Simulation summary

| Compound | Space group | Case | Theory | Remark | V/N [A^3/atom] | experimental value |
|---|---|---|---|---|---|---|
| monoclinic Ga$_{5}$InN$_{6}$ | Cm, no. 8 | -2% (001) biaxial strain | GGA-PBE | - | 12.1 | - |
| PtCu | P3m1 | - | MS2 | - | 13.4 | - |
| rhombohedral MoNb$_{2}$Zr$_{2}$C$_{5}$ | R$\bar{3}$m, no. 166 | - | revPBE | - | 11.9 | - |
| YGa4BN6 | P3m1 | - | GGA-PBEsol | - | 11.4 | - |
| trigonal ordered ZnSe$_{0.5}$Te$_{0.5}$ | P3m1, no. 156 | - | LDA | - | 24.1 | - |
| B2 CdAu | Pm$\bar{3}$m, no. 221 | -0.5% (110) biaxial strain | r²SCAN | - | 18.8 | unstrained CdAu (Pm-3m): volume = 18.30 Å³/atom (diffraction) |
| hexagonal ZrWS$_{2}$Te$_{2}$ | P$\bar{6}$m2, no. 187 | - | r2SCAN+rVV10 | - | 22.6 | - |
| monoclinic FeRuAl$_{2}$O$_{6}$ | C2/m, no. 12 | - | MACE-MPA-0 (machine-learned potential) | - | 12.6 | - |
| InGa2PAs2 | I-4m2 | - | GGA-PBE | - | 25.0 | - |
| Mn₂AsBr | P3m1 | external pressure of 2 GPa | LDA | doubtful: it relaxed to a cell whose proportions differ from the given one's by over 8% | 18.8 | - |
| beta-trisilicon tetranitride | - | +1.5% [11$\bar{2}$0] uniaxial strain | GFN1-xTB (tight binding) | - | 11.4 | unstrained Si3N4 (P63/m): volume = 10.39 Å³/atom (200 K, diffraction) |
| cubic ordered AlSb$_{0.5}$As$_{0.5}$ | F$\bar{4}$3m, no. 216 | - | GGA-PBEsol | - | 26.1 | - |